First-principles data

Task: estimate the MACE-MPA-0 (machine-learned potential) result for ScTi2N2 (space group Immm, No. 71) (remark: without LO-TO splitting).
Answer: highest zone-center phonon frequency 473 cm⁻¹

Q: What does rigid-ion Morse (force field) give for Ba2Sc2O5 (space group P4/mmm, No. 123) (at 9 GPa)?
A: The lowest optical phonon at the zone centre (negative if imaginary) is 92.38 cm⁻¹.

Q: What does HSE06 give for Ca10CuAg (space group I4/mmm, No. 139)?
A: The volume is 37 Å³ per atom.

Task: estimate the v2-sregTM result for ordered Sr5Mg0.5Cd0.5 (space group I4/mmm, No. 139).
Answer: density of states within about 0.4 eV of the Fermi level 1.209 states/eV per atom

Task: estimate the r²SCAN result for Ca2MgCdO4 (space group Cmmm, No. 65).
Answer: static dielectric constant 19

Q: What does LDA give for SnO (space group Pmn2_1, No. 31)?
A: The lowest optical phonon at the zone centre (negative if imaginary) is 100.2 cm⁻¹.

Task: estimate the SCAN result for Hf3InN (space group Pm-3m, No. 221) (on the lattice of Ti3InN).
Answer: calculated band gap 0.0 eV

Task: estimate the rVV10 result for Hf2SnPtSe8 (space group P2/m, No. 10) (+1.2% uniaxial strain along [100]) (remark: without LO-TO splitting).
Answer: highest zone-center phonon frequency 216 cm⁻¹

Q: What does MACE-MPA-0 (machine-learned potential) give for CsSbS2 (space group R3m, No. 160) (remark: without LO-TO splitting)?
A: The highest zone-center phonon frequency is 222 cm⁻¹.

Task: estimate the HSE06 result for Sc2In2Ga3N7 (space group R3m, No. 160) (remark: doubtful: it includes the strain energy of another functional's geometry).
Answer: formation energy -0.5 eV per atom

Q: What does LDA give for CrB-type ScSi (space group Cmcm, No. 63) (-3% uniaxial strain along [010], other dimensions held) (remark: without LO-TO splitting)?
A: The highest zone-center phonon frequency is 424 cm⁻¹.

Q: What does PET-OMat-S (machine-learned potential) give for wurtzite CdS (space group P6_3mc, No. 186) (at 1.5 GPa)?
A: The volume is 25 Å³ per atom.
In the lab, CdS (P63mc) at ambient pressure shows a volume of 25.12 Å³/atom (diffraction).